Within DFT (PBEsol), a neutral H interstitial (H_i) in Zr3CN2 in P-3m1 (24-atom cell) is found to have a largest shift of a host atom of 0.096 Å. The (111) facet of CuAu3 intermetallic in Pm-3m (4.6 Å film) was studied in DFT (r2SCAN) (remark: doubtful), where its density of states within about 0.2 eV of the Fermi level equals 0.218 states/eV per atom. Sc4IrCuZn2 intermetallic in R-3m was studied in DFT (r2SCAN), where its lattice constant a equals 4.629 Å and its lattice constant c equals 22.67 Å. Within vdW-DF-cx, Br substituting for O (BrO) (site 3 of 4) in Re2MoO9 (rhenium molybdenum oxide) in Cmmm (1 in 18) is found to have a density of states within about 0.4 eV of the Fermi level of 0.385 states/eV per atom. Within DFT (PBEsol), Ag substituting for Pt (AgPt) in MnP-type PtSi (25% Ag) is found to have a lattice constant a of 5.647 Å, a lattice constant b of 3.608 Å, a lattice constant c of 6.017 Å, a mean distance from the doped site to its 10 nearest neighbours of 2.722 Å and a change in volume per atom of 2.909 %. Within HSEsol, an ultrathin sheet of Sb2S3 in R-3m (2 layers) is found to have a calculated smallest direct gap of 0.815 eV. Measurements on bulk Sb2S3 (Pnma) find a smallest direct gap of 1.72 eV (single crystal, optical absorption). The (010) surface of GaAlO3 in Cc (5.6 Å film) was studied in DFT (PBE), where its calculated smallest direct gap equals 3.217 eV. As measured, GaAlO3 (alloy, R-3c) has a band gap of 6.45 eV (film, XPS energy-loss onset). Within LDA+U, the (001) facet of Ca2CuO3 (calcium copper oxide) in Immm (18.1 Å film) is found to have a work function of 3.27 eV. Within DFT (r2SCAN), the (001) surface of bridgmanite (MgSiO3) in Pnma (9.5 Å film) (remark: doubtful: it includes the strain energy of another functional's geometry) is found to have a surface energy of 1.57 J/m2. Within DFT (PBEsol), a neutral Cd vacancy (VCd) (site 6 of 6) in Cd6Se5Te in P1 (24-atom cell, from the pure elements) (remark: doubtful) is found to have a defect formation energy of 3.01 eV. Within DFT (PBEsol), LaLu5Sc2O12 in Cm is found to have an energy of formation of -3.56 eV/atom. Within DFT (PBE), Cd3HgMgTe5 (cadmium mercury magnesium telluride) in Cm is found to have a volume of 36.0 Å³/atom. Within hybrid DFT (HSE06), a neutral H interstitial (H_i) in GeSi11 in Pmm2 (24-atom cell) is found to have a calculated widest gap near the Fermi level of 0.866 eV and a calculated gap between filled and empty levels of 0.000 eV. Si3CGe2 in I-4m2 was studied in DFT (LDA) (remark: doubtful), where its density of states within about 0.2 eV of the Fermi level equals 0.086 states/eV per atom. Within DFT (PBEsol), the (100) surface of In4AlSb5 in Imm2 (4.6 Å film) is found to have an electron affinity of 3.76 eV. Within revPBE, a (111)-oriented AuCu3-type In3Sc surface in Pm-3m (12.9 Å film) is found to have a calculated band gap of 0.00 eV. A neutral N vacancy (VN) in spinel Sn3N4 in Fd-3m (28-atom cell) was studied in DFT (r2SCAN) (remark: doubtful), where its net spin moment of the cell equals 0.480 μB and its largest spin moment on one atom equals 0.065 μB. Within DFT (r2SCAN), S substituting for F in elpasolite Cs2NaYF6 in Fm-3m (16.7% S) is found to have a mean distance from the doped site to its 2 nearest neighbours of 2.718 Å and a change in volume per atom of 13.60 %. Within LDA (VWN), Cd4Se3S in P-43m (remark: doubtful: it includes the strain energy of another functional's geometry) is found to have an energy of mixing from CdSe and CdS in the F-43m structure of 4.178 meV/atom. Within HSE06@PBE, a (110)-oriented 3C-AlN surface (7.8 Å film) is found to have an electron affinity of 2.75 eV. As measured, AlN (P63mc) has an electron affinity of 1.9 eV. Within DFT (PBEsol), the (100) facet of Fe2Co intermetallic in Fmmm (5.6 Å film) is found to have a net moment of 2.38 μB/atom. Li4NH in I4_1/a was studied in DFT (r2SCAN), where its volume equals 9.6 Å³/atom. In experiments on it, the volume is 9.79 Å³/atom (293 K, diffraction). Mo2WO9 (molybdenum tungsten oxide) in Cmmm was studied in SevenNet-l3i5 (machine-learned potential), where its volume equals 15.6 Å³/atom. Within HSEsol, the (100) facet of HfTiO4 (hafnium titanium oxide) in C2 (4.9 Å film) is found to have a calculated smallest direct gap of 5.560 eV. Within SevenNet-0 (machine-learned potential), the (100) surface of KAlF4 in I-4m2 (7.3 Å film) is found to have a surface energy of 0.19 J/m2. Within rigid-ion Morse (force field), SnMg2GeO6 in R3 is found to have a bulk modulus of 165 GPa. The (110) surface of antifluorite Li2Se in Fm-3m (17.0 Å film) was studied in PBE+D3(BJ), where its electron affinity equals 2.16 eV. a (001)-oriented GeSiN2O surface in P2_1 (19.2 Å film) was studied in DFT (LDA), where its ionization energy equals 6.84 eV. Within SevenNet-0 (machine-learned potential), Sr2TiNbO6 (strontium titanium niobium oxide) in Fm-3m is found to have an elastic Debye temperature of 541.2 K. The (100) surface of LiTaO3 in Cmcm (13.2 Å film) was studied in MACE-MPA-0+D3(BJ) (machine-learned potential), where its surface energy equals 0.38 J/m2. Mg substituting for Al (next to 4 N) in Ga2Al2N3As in P3m1 (1 in 8) was studied in SevenNet-l3i5 (machine-learned potential) (remark: doubtful: it relaxed to a cell whose proportions differ from the given one's by over 8%), where its substitution energy equals 0.26 eV. Hf substituting for Ba (HfBa) in Ba3N (barium nitride) in P6_3/mcm (1 in 18) was studied in DFT (PBE), where its density of states within about 0.4 eV of the Fermi level equals 0.967 states/eV per atom.